Simulation summary

compound & space group & case & functional & volume [Å³/atom] & experiment \\
\hline
orthorhombic Fe2CoNi5 & Pmmm & +1.2% strain applied along the [001] axis & PET-OMat-S (machine-learned potential) & 11 & - \\
TiTa7 & P4/mmm & -1% uniaxial strain along [001] & DFT (PBEsol) & 17 & - \\
L10 PdAu & P4/mmm & - & r2SCAN meta-GGA & 16 & - \\
monoclinic Ga3B3P2Sb4 & Cm & - & PET-OMAD-S (machine-learned potential) & 20 & - \\
cubic NaNbO3 & Pm-3m & at 4 gigapascals & DFT (PBEsol) & 12 & NaNbO3 (Pm-3m) at ambient pressure: volume 12.24 Å³/atom (diffraction) \\
Sr3Sc2O7 & I4/mmm & -0.75% biaxial strain in the (001) plane & r2SCAN meta-GGA & 14 & - \\
tetragonal V2NbGa2 & P4/mbm & -2.4% strain applied along the [110] axis & HSE06 hybrid DFT & 15 & - \\
tetragonal K3SiCl7 & P4/mbm & - & DFT (PBEsol) & 26 & - \\